Calculations on zinc-blende gallium antimonide [F-43m, cubic] (+1.5% shear strain between [110] and [001]) with TASK yield a theoretical smallest direct gap of 0.738 eV. Experiment gives unstrained GaSb (zincblende, F-43m) a band gap of 0.75 eV (300 K, direct). With DFT (r2SCAN), we obtain for trigonal La2Au [P-3m1, trigonal] a lowest optical phonon at the zone centre (negative if imaginary) of 50.96 cm⁻¹. Calculations on orthorhombic MnCo2Pb3 [Cmmm, orthorhombic] with r2SCAN+rVV10 yield a density of states within about 0.2 eV of the Fermi level of 0.424 states/eV per atom, a spin polarisation near the Fermi level of -1.45 % and a largest spin moment on one atom of 3.914 μB. Calculations on monoclinic bismuth sulfobromide [P2_1/m, monoclinic] (+1.6% biaxial strain in the (100) plane) with DD-r2SCANH yield a theoretical band gap of 2.55 eV. Measurements on unstrained BiSBr (Pnma) find a band gap of 1.95 eV (experimental value quoted from Springer Materials).